Calculated properties

* Ru4GeSi in P4/mmm: MACE-MPA-0 (machine-learned potential) volume per atom 16 Å3/atom
* monoclinic K2AuCuS2 in C2/m, #12: PBEsol Voigt–Reuss–Hill shear modulus 7.42 GPa, Young's modulus E in the Hill approximation 19.72 GPa, νH 0.329, polycrystalline longitudinal elastic wave velocity vl 2.732 km s⁻¹, shear sound speed (polycrystalline) 1.379 km s⁻¹
* tetragonal AgCuZn2 in I-4m2, #119: PBEsol calculated VBM–CBM gap 0.0 eV
* AlB2-type TiB2: AM05+SOC (remark: doubtful: it includes the strain energy of another functional's geometry) E_form -1.1 eV/atom [measured: formation enthalpy = -305 kJ/mol (hexagonal)]
* Mg2HgI6 in C2/m: rVV10 min. optical phonon freq. at Γ (imag. as negative) 27.49 1/cm
* cubic IrRhCdAl in F-43m, #216: LDA+SOC elastic modulus C44 92.41 GPa, νH 0.342, polycrystalline longitudinal elastic wave velocity vl 5.054 km s⁻¹, shear sound speed (polycrystalline) 2.475 km s⁻¹, θD from the mean sound velocity 340.4 K
* trigonal B3PAsSb in P3m1, #156: PBEsol min. optical phonon freq. at Γ (imag. as negative) 101.4 1/cm, average ε∞ 10.35, direction-averaged lattice contribution to the thermal conductivity at room temperature 189.9 W/(m·K), lattice thermal conductivity perpendicular to the c axis at room temperature 232.8 W/(m·K), κL along the c axis at room temperature 104.2 W/(m·K), direction-averaged lattice contribution to the thermal conductivity at room temperature with every element isotopically pure 220.3 W/(m·K)
* tetragonal Co6CuRuAl4 in I4mm, #107: PBEsol E_form -0.2 eV/atom
* tetragonal HfRh2Cu in P4/mmm, #123: PBEsol min. optical phonon freq. at Γ (imag. as negative) 127.0 1/cm
* tetragonal K2MgGeTe4 in I-42m, #121: PBEsol θD from the mean sound velocity 161.9 K
* trigonal NbWTiO9 in P3m1, #156: r2SCAN (remark: doubtful) net spin moment 0.2 Bohr magnetons per atom
* monoclinic ordered ZnSe0.75Te0.25 in Cm, #8: EV93 harmonic mean of the directional hole effective masses 0.347 m_e
* orthorhombic TiCuZnSn in Pmmm, #47: HSE06 shear sound speed (polycrystalline) 2.901 km s⁻¹, θD from the mean sound velocity 380.0 K
* Ga7Al in Fm-3m: LDA E_form 0.0 eV/atom
* tetragonal CuAgAl2O4 in I-4, #82: PBEsol (remark: doubtful: the cell and its end members may not have kept one structure) energy relative to the composition-weighted average of AgAlO2 and CuAlO2 in their I-42d forms 23.09 meV atom⁻¹
* tetragonal Mn3Co4Ge in I4/mmm, #139, (100) plane strained biaxially by -0.8%: HSE06 calculated VBM–CBM gap 0.0 eV
* rhombohedral InGa4As2Sb3 in R3m, #160, uniaxial [0001] strain of +0.75%: r2SCAN cell length a 4.266 Å, c 52.69 Å, density 5.453 g/cm3, mean NN distance 2.567 Å, minimum distance from In to its nearest neighbors 2.632 Å, first-shell In bond distance (max.) 2.849 Å
* Heusler TiNi2In: r2SCAN E_form -0.4 eV/atom [measured: formation enthalpy = -114 kJ/mol (298 K, direct reaction calorimetry)]
* cubic CuTiF6 in Fm-3m, #225: PBEsol K0 94 GPa
* trigonal BaMgAg2V2O8 in P-3, #147: HSE06 min. optical phonon freq. at Γ (imag. as negative) 41.49 1/cm
* hexagonal TiPtSi in P-62m, #189: PBEsol elastic modulus C44 110.2 GPa, νH 0.289, polycrystalline longitudinal elastic wave velocity vl 5.744 km s⁻¹, shear sound speed (polycrystalline) 3.130 km s⁻¹, θD from the mean sound velocity 425.3 K
* ZrPd3 in Pm-3m, on the lattice of TiPd3: r2SCAN min. optical phonon freq. at Γ (imag. as negative) 163.9 1/cm, electron-phonon coupling constant λ 0.072, electronic MFP λe (T = 300 K) 62.67 nm
* cubic TaRe in Pm-3m, #221, in the unit cell of TaMn: LDA density of electronic states g(E) within roughly 0.2 eV on either side of the Fermi level 0.226 states/eV per atom, average band velocity magnitude at EF 10.40 10⁵ m/s
* rhombohedral TaRh3 in R-3m, #166: r2SCAN density of electronic states g(E) within roughly 0.4 eV on either side of the Fermi level 0.544 states/eV per atom
* Ca2AuPd in P4/mmm: BLYP θD from the mean sound velocity 229.9 K
* monoclinic InSe in C2/m, #12, (100) plane strained biaxially by +1.5%: r2SCAN+rVV10 (remark: doubtful: it relaxed to a cell whose proportions differ from the given one's by over 8%) strain energy 2.081 meV atom⁻¹, half-trace of the in-plane stress tensor (compression negative) 0.807 GPa
* hexagonal YNi3Cu2 in P6/mmm, #191: r2SCAN cell length a 4.908 Å, c 3.925 Å, density 7.952 g/cm3, mean NN distance 2.489 Å, minimum distance from Ni to its nearest neighbors 2.420 Å, first-shell Ni bond distance (max.) 2.454 Å
* SrSe3 in P-421m, on the lattice of SrS3: evGW0@r2SCAN calculated smallest direct gap 2.332 eV
* monoclinic RbGeH2 in C2, #5: LDA effective mass of electrons 0.38 m_e
* SnSi3 in P3m1: r2SCAN min. optical phonon freq. at Γ (imag. as negative) 75.38 1/cm, direction-averaged lattice contribution to the thermal conductivity at room temperature 55.92 W/(m·K), lattice thermal conductivity perpendicular to the c axis at room temperature 65.94 W/(m·K), κL along the c axis at room temperature 35.88 W/(m·K), direction-averaged lattice contribution to the thermal conductivity at room temperature with every element isotopically pure 64.84 W/(m·K)
* rhombohedral Cd4ZnS4Se in R3m, #160: LDA calculated smallest direct gap 0.888 eV
* monoclinic AlB5P5As in Pm, #6: HISS volume per atom 13 Å3/atom